According to GGA-PBEsol, AgMo (space group Cmmm) has an a-axis length of 3.721 Å, a lattice parameter b of 3.743 Å, a unit-cell parameter c of 4.503 Å, a density of 10.79 g cm⁻³, a nearest-neighbor distance averaged over all atoms of 2.639 Å and a d_min(Ag–first shell) of 2.639 Å. At the PET-OMAD-S (machine-learned potential) level, Mg2YCP (space group P4mm) (remark: without LO-TO splitting) shows a highest-frequency Γ mode without LO–TO splitting of 667 cm^-1. According to LAK, ordered Cd0.75Zn0.25S (space group P-43m) (+3% shear strain between [001] and [110]) has a calculated bandgap energy of 2.1 eV. According to r²SCAN, scheelite-type MoCaO4 (-1% biaxial strain in the (001) plane) has a calculated minimum direct energy gap of 3.807 eV. As measured, unstrained MoCaO4 (tetragonal scheelite, I41/a) has a band gap of 3.79 eV (powder, UV-vis diffuse reflectance). At the GGA-PBEsol level, K3Na3Cu6As4 (space group Cm) shows a calculated bandgap energy of 0.7 eV. At the GGA-PBE level, BiInCu (space group I4mm) (remark: doubtful) shows an avg. Fermi velocity vF of 8.689 10⁵ m/s. According to r2SCAN+D3(BJ), SbCl3 (space group R-3) (at 1 GPa) has an a-axis length of 7.042 Å, a unit-cell parameter c of 16.60 Å, a density of 3.188 g cm⁻³, a nearest-neighbor distance averaged over all atoms of 2.433 Å and an average nearest-neighbor distance at the 3-coordinate Sb site of 2.433 Å. In the lab, SbCl3 (Pnma) at ambient pressure shows a density of 3.14 g/cm³ (288 to 298 K). According to GGA-PBE, Ga12FeY4 (space group Im-3m) has an a-axis length of 8.608 Å. Measurements on Ga12FeY4 (Im-3m) find a = 8.565 Å. At the GGA-PBE level, LiLaPbP2 (space group Pmmm) (-2.25% biaxial strain in the (001) plane, other dimensions held) shows a nearest-neighbor distance averaged over all atoms of 2.674 Å, a d_min(Pb–first shell) of 2.855 Å and a longest Pb–X distance (X = first-shell neighbor) of 2.935 Å. According to Stillinger-Weber (force field), Cd3HgTe4 (space group P-43m) (+2% biaxial strain in the (001) plane) has an elastic strain energy of 4.827 meV atom⁻¹ and an average in-plane stress (σxx + σyy)/2 (tensile > 0) of 1.121 GPa. At the GGA-PBE level, Zr2O3S (space group Pmm2) (+2% biaxial strain in the (001) plane, other dimensions held) shows a conduction-band effective mass of 0.72 m₀. According to GGA-PBE, TaSbO5 (space group Amm2) has a density of 6.421 g cm⁻³, a nearest-neighbor distance averaged over all atoms of 1.943 Å, an a-axis length of 3.867 Å, a lattice parameter b of 3.893 Å, a unit-cell parameter c of 13.15 Å and an average nearest-neighbor distance at the 6-coordinate Sb site of 1.999 Å. According to RPBE, ordered Sn0.25Si0.75 (space group R3m) (-3% uniaxial strain along [0001]) has an elastic strain energy of 9.890 meV atom⁻¹ and a σ_uniaxial (tensile > 0) of -4.223 GPa. At the LDA (VWN) level, heazlewoodite (Ni3S2) (-3% biaxial strain in the (0001) plane) shows an average DOS within approximately ±0.2 eV of the Fermi level of 0.409 states/eV per atom. According to rigid-ion Morse (force field), 9R-BaGeO3 has a volume per atom of 13 Å³/atom. At the GGA-PBE level, Rb2KVF6 (space group Fm-3m) (-1.2% uniaxial strain along [111]) shows a net magnetic moment μ of 0.2 μB/atom. According to PET-OMat-S (machine-learned potential), Co7Ge2Si2 (space group P3m1) (+1% biaxial strain in the (10-10) plane) has an elastic strain energy of 1.676 meV atom⁻¹ and an average in-plane stress (σxx + σyy)/2 (tensile > 0) of 2.251 GPa. According to r²SCAN, ScGaO3 (space group P63/mmc) has a calculated minimum direct energy gap of 3.694 eV. According to GGA-PBE, Bi2MnSr (space group I-4m2) has a net magnetic moment μ of 0.0 μB/atom. At the SevenNet-l3i5+D3(BJ) (machine-learned potential) level, monoclinic HfO2 shows a GH of 95.04 GPa, a polycrystalline Young's modulus (Hill) of 243.4 GPa, an energy relative to the Pca21 phase of -18.86 meV atom⁻¹, an isotropic Poisson ratio (VRH) of 0.280, a polycrystalline P-wave velocity of 5.540 km s⁻¹ and a shear sound speed (polycrystalline) of 3.061 km s⁻¹. In the lab, it shows a shear modulus of 109.2 GPa (powder, sonic resonance at room temperature) and a Young's modulus of 240 GPa (monoclinic, 298 K). In the lab, HfO2 (phase not stated) shows a Poisson's ratio of 0.25 (bulk value). At the GGA-PBE level, ordered AlAs0.5Sb0.5 (space group P-4m2) shows a shear sound speed (polycrystalline) of 2.986 km s⁻¹ and a θD from elastic constants of 329.4 K. According to GGA-PBE, K3TaNb2O9 (space group Cm) (remark: doubtful: it includes the strain energy of another functional's geometry) has a ΔHf of -2.6 eV atom⁻¹. According to GGA-PBEsol, Al2GaScN4 (space group P-42m) (+2.25% shear strain between [001] and [100]) has a calculated minimum direct energy gap of 3.281 eV. At the GGA-PBEsol level, MoW3Se4Te4 (space group Pmm2) (+2% uniaxial strain along [001]) shows a hole effective mass mh* harmonically averaged over directions of 1.128 m₀.